First-principles data

formula & symmetry & system & lab value & theory & remark & calculated band gap [eV] \\
\hline
ordered In$_{0.5}$Ga$_{0.5}$P(100) surface & Pmn2$_1$ & film thickness 4.0 Å & bulk In0.5Ga0.5P (alloy, F-43m): band gap 1.9 eV (295 K) & HSE06@PBE & - & 2.73 \\
InGaN2 & Cm & - & In0.5Ga0.5N (alloy, wurtzite, P63mc): band gap 1.75 eV (film, 295 K, optical absorption) & r2SCAN+D3(BJ) & - & 0.83 \\
Ge$_5$Si(010) surface & Imm2 & slab thickness 6.0 Å, H-passivated & - & HSE06@PBE & - & 1.98 \\
Ta4NbWCN5 & Pm & - & - & r²SCAN & - & 0.00 \\
ZnCd2Mn3Te6 & P312 & - & - & DFT-LDA & not the ground state & 0.00 \\
Y$_2$C & - & film with its surfaces parallel to the (11-20) planes, about 7 Å thick, with scandium in place of the outermost yttrium & - & GGA-PBEsol & - & 0.00 \\
Ga4TeSe3 & Cm & - & - & PBE+D3(BJ) & - & 0.55 \\
ordered GaAlSe$_{1.5}$S$_{1.5}$ & Cm & - & - & rev-vdW-DF2 & - & 0.82 \\